C6H6BBrO2 (P-1): theory against experiment

Volume: calculated: r²SCAN+rVV10 10.81 Å³/atom | lab: 11.61 Å³/atom (108 K, diffraction)